PET-MAD-S 1.6 (machine-learned potential) predicts that Na5Li in P-3m1 has an average volume per atom of 35.3 A^3/atom. PET-OMat-S (machine-learned potential) predicts that cubic Sc<sub>4</sub>As<sub>3</sub>P in Pm-3m, no. 221 has a transverse sound velocity v<sub>t</sub> of the polycrystalline aggregate of 3.436 km/s and a Debye characteristic temperature from elastic data of 416.5 K. PBE predicts that a (110)-oriented surface of tetragonal MgZnO<sub>2</sub> in P4/mmm, no. 123 (6.4 Å thick film) has an E<sub>surf</sub> of 0.72 J/m². PBEsol predicts that the (110) surface of CaHF in F-43m (5.7 Å film) has an E<sub>surf</sub> of 0.63 J/m². PBEsol gives a (11-20)-oriented surface of trigonal HgZnS<sub>2</sub> in P3m1, no. 156 (7.9 Å thick film) an ionization energy of 5.92 eV. r2SCAN predicts that Au at the Cu position (Au<sub>Cu</sub>) (site 3 of 3) in eta2-AlCu (sublattice concentration 1/15) has an electronic DOS in a window of about ±0.4 eV centered on the Fermi energy of 0.179 states/eV per atom. PBE predicts that a (100)-cut slab of PdNi<sub>5</sub> (t<sub>film</sub> ≈ 8 Å, surface ∥ parent {110}_cubic) has an E<sub>vac</sub> − E<sub>F</sub> of 4.06 eV. BLYP predicts that a (001)-oriented surface of monoclinic YNbO<sub>4</sub> in P2/c, no. 13 (10.5 Å thick film) has a calculated minimum vertical band gap of 3.621 eV. Experimentally, bulk YNbO4 (C2/c) has a band gap of 4.1 eV (powder, absorption edge and luminescence excitation). LDA gives a (111)-oriented surface of CaF2-type NiSi<sub>2</sub> (6.2 Å thick film) an electronic DOS in a window of about ±0.2 eV centered on the Fermi energy of 0.441 states/eV per atom. PBEsol predicts that neutral antisite Sb on the Mg sublattice (Sb<sub>Mg</sub>) (site 4 of 7) in orthorhombic Mg<sub>14</sub>SnSb in Amm2, no. 38 (32-atom simulation cell) (remark: doubtful) has an electronic DOS in a window of about ±0.4 eV centered on the Fermi energy of 0.410 states/eV per atom. r2SCAN predicts that a two-dimensional (2D) nanosheet of monoclinic Hf<sub>2</sub>Zr<sub>3</sub>S<sub>10</sub> in C2/m, no. 12 (number of layers: 1) has an ionization energy of 6.75 eV. PBE predicts that a (11-20)-oriented surface of rhombohedral GeSiCSn in R3m, no. 160 (9.4 Å thick film) has an E<sub>surf</sub> of 1.04 J/m². PBE gives tetragonal PbSi<sub>3</sub>Ge<sub>4</sub> in P-4m2, no. 115 an electronic DOS in a window of about ±0.4 eV centered on the Fermi energy of 0.107 states/eV per atom. PBE gives the (11-20) surface of NiPd in R-3m (5.4 Å film) an E<sub>surf</sub> of 1.69 J/m². r2SCAN+D3(BJ) predicts that monoclinic HfTaSSe<sub>3</sub> in Cm, no. 8 (remark: doubtful: it includes the strain energy of another functional's geometry) has a formation energy from the elements of -1.28 eV/atom. PBEsol predicts that a (110)-oriented surface of rock salt AlN (21.5 Å thick film) has an ionization energy of 4.58 eV. Experiment gives AlN (P63mc) an ionisation energy of 9.5 eV (air-exposed epitaxial film, unchanged after sputter and anneal, synchrotron ARUPS). BLYP gives monoclinic Ti<sub>2</sub>GeNiSi<sub>2</sub> in C2, no. 5 an electronic DOS in a window of about ±0.4 eV centered on the Fermi energy of 0.808 states/eV per atom. PBE gives a (001)-cut slab of ScAg<sub>2</sub> (roughly 14 Å in thickness, outermost Ag sites occupied by Cu) an E<sub>vac</sub> − E<sub>F</sub> of 4.60 eV. r2SCAN gives tetragonal MoWFe<sub>2</sub>Ga<sub>4</sub>Ge<sub>4</sub> in I-42m, no. 121 (remark: doubtful: it includes the strain energy of another functional's geometry) a formation energy from the elements of 0.05 eV/atom. r2SCAN+D3(BJ) gives a (110)-oriented surface of MgAgAs-type LuAuSn (9.3 Å thick film) an E<sub>vac</sub> − E<sub>F</sub> of 4.04 eV. rev-vdW-DF2 predicts that orthorhombic NiTiO<sub>2</sub>Br<sub>2</sub> in Pmm2, no. 25 has a net magnetization of 0.33 μ_B/atom. SevenNet-0 (machine-learned potential) predicts that a (110)-oriented surface of zinc blende SnC (H-capped slab of thickness 3.6 Å) has a surface energy referenced to the bulk and molecular H<sub>2</sub> of -0.067 J/m². PBEsol gives a (100)-oriented surface of monoclinic Fe<sub>3</sub>Ni<sub>2</sub> in C2/m, no. 12 (17.0 Å thick film) a calculated electronic band gap of 0.00 eV. PET-MAD-S 1.6 (machine-learned potential) gives Y2ScIn3Al2N8 in Pm an average volume per atom of 11.8 A^3/atom. PBE predicts that a (100)-oriented surface of tetragonal Ge<sub>5</sub>C in I-4m2, no. 119 (H-capped slab of thickness 7.5 Å) (remark: doubtful) has an electronic DOS in a window of about ±0.2 eV centered on the Fermi energy of 0.028 states/eV per atom. optB88-vdW gives a (001)-oriented surface of orthorhombic Ag<sub>2</sub>Cd in Immm, no. 71 (9.0 Å thick film) an E<sub>vac</sub> − E<sub>F</sub> of 4.20 eV. PBE predicts that a (100)-oriented surface of orthorhombic Ca<sub>2</sub>Pd<sub>2</sub>Ge in Fdd2, no. 43 (9.9 Å thick film) has an electronic DOS in a window of about ±0.2 eV centered on the Fermi energy of 0.649 states/eV per atom. PBEsol predicts that the (100) surface of Nb2C in Pnma (5.4 Å film) has an E<sub>surf</sub> of 3.38 J/m². PBEsol gives a neutral F vacancy defect (Vac<sub>F</sub>) in rhombohedral RhF<sub>3</sub> in R-3c, no. 167 (32-atom simulation cell) an avg. 1NN radial relaxation around the defect (+ outward, − inward) of -0.086 Å and a greatest distance moved by any host atom of 0.126 Å. PBE+D3(BJ) predicts that a sheet of Bi3SbTe6 in Cm (1 layer) has an EA of 4.28 eV. PBE predicts that Cd2TiSnO6 in R3 (remark: doubtful: it includes the strain energy of another functional's geometry) has a formation energy from the elements of -1.81 eV/atom. PBEsol gives monoclinic Rb<sub>6</sub>ClBr<sub>5</sub> in C2/m, no. 12 an average volume per atom of 33.1 A^3/atom.